LuHI2 [P63/mmc] by HSE06+D3 → theoretical band gap 3.77 eV
Ti3NbC2N2 [R-3m], with the lattice vectors of Zr3NbC2N2 by optPBE-vdW → theoretical band gap 0.00 eV
AgLi2PSe4 [I-42m] by HSE06 → theoretical band gap 2.38 eV
HoInSe2 [R-3m] by r²SCAN+SOC → theoretical band gap 0.00 eV
Hf3Ga2 [P4/mbm], (001) in-plane biaxial strain of +3%, no out-of-plane cell relaxation by GGA-PBEsol → theoretical band gap 0.00 eV
Ba4Ti3O10 [I4/mmm] by HSE06 → theoretical band gap 3.17 eV
FePt3B4 [Pmm2], on the lattice of FeNi3B4 by LDA → theoretical band gap 0.00 eV
AgNSiO [Cmcm] by LDA → theoretical band gap 0.00 eV
Sn2Ge2SeTe3 [Pm], uniaxially strained by +0.8% along [010] by r²SCAN+rVV10 → theoretical band gap 0.45 eV
C8H12P4 [P-1], 1.5 GPa by B1WC → theoretical band gap 2.89 eV
YZnPSe [R-3m], with the lattice vectors of YZnPS by rev-vdW-DF2 → theoretical band gap 0.42 eV
ScNb3C2P2 [P3m1], uniaxially strained by +0.5% along [1-100] by r²SCAN → theoretical band gap 0.00 eV
VCo4Ga3 [I4/mmm] by r²SCAN → theoretical band gap 0.00 eV
MnAlGe [Pmmn], AFM ↑↓↑↓ by HISS → theoretical band gap 0.00 eV [expt.: MnAlGe (P4/nmm): band gap 0 eV (metallic, no gap)]
BiO2 [P42/mnm], started as Imma by MS-B86bl → theoretical band gap 0.00 eV [expt.: BiO2 (monoclinic, C2/c): optical gap 2.0 eV (powder, UV-Vis diffuse reflectance)]
Ta3SnSi [Cmmm], with the lattice vectors of Zr3SnSi by LDA → theoretical band gap 0.00 eV
PdCuSn6 [R-3], with the lattice vectors of PdAuSn6 by HSE12 → theoretical band gap 0.00 eV
C4H6N2Te2Ge [Pmmn], 3 GPa by rVV10 → theoretical band gap 1.81 eV
YTaO4 [P21] by HSE06@PBE → theoretical band gap 5.03 eV [expt.: YTaO4 (phase not stated): optical gap 5.1 eV (absorbance spectrum)]
ZrGe5P8 [I-4] by HSE06 → theoretical band gap 0.00 eV
Al5InP2As4 [P3m1] by GGA-PBEsol → theoretical band gap 0.70 eV
Ti4NbW3Cu4 [P-1], 5 GPa by GGA-PBEsol → theoretical band gap 0.00 eV
LaIrSi [P213], at 1 GPa by GGA-PBEsol → theoretical band gap 0.00 eV [expt.: LaIrSi (P213) at ambient pressure: band gap 0 eV (a metal, no gap)]
Pt2Al3 [P-3m1] by GGA-PBEsol → theoretical band gap 0.00 eV